Calculated properties

Q: What does phonons alone in PBEsol, with the spins held in order, at 300 K give for tetragonal MnZnCu₂Te₄ (I-42m)?
A: The intrinsic (phonon-limited) resistivity ρ at 300 K is 88.51 uOhm cm and the phonon-limited electron mean free path at 300 K is 4.56 nm.

Task: estimate the DD-r2SCANH with spin-orbit coupling result for β-InSe (P63/mmc).
Answer: calculated band gap 1.38 eV
Experimentally, InSe (P63/mmc) has a band gap of 1.34 eV (12 K, photoluminescence).